Computed values

| Compound | Space group | Functional | Lowest Γ-point phonon frequency excluding acoustic modes (imaginary reported as negative) [cm^-1] | κ<sub>l</sub>,avg (300 K) [W/(m K)] | Lattice thermal conductivity perpendicular to the c axis at room temperature [W/(m K)] | Average lattice thermal conductivity of the isotopically pure crystal at room temperature [W/(m K)] | observed |
|---|---|---|---|---|---|---|---|
| chalcopyrite CuInSe2 | I-42d | GGA-PBEsol | 55.10 | 7.477 | 7.462 | 7.538 | thermal conductivity 5 W/(m K) (polycrystal, 295 K, less the electrons' part, laser flash), thermal conductivity 0.086 W/(cm K) (chalcopyrite) |